How well do first-principles methods describe Ba2IrScO6 (Fm-3m)?

### Lattice constant a
| source | value | notes |
|---|---|---|
| expt. | 8.135 Å | 4 K, neutron powder diffraction |
| expt. | 8.139 Å | 3 K, neutron powder diffraction |
| expt. | 8.145 Å | powder, 295 K, combined synchrotron X-ray and neutron Rietveld refinement |
| r2SCAN meta-GGA | 8.145 Å | calculated |
| DFT (PBEsol) | 8.101 Å | calculated |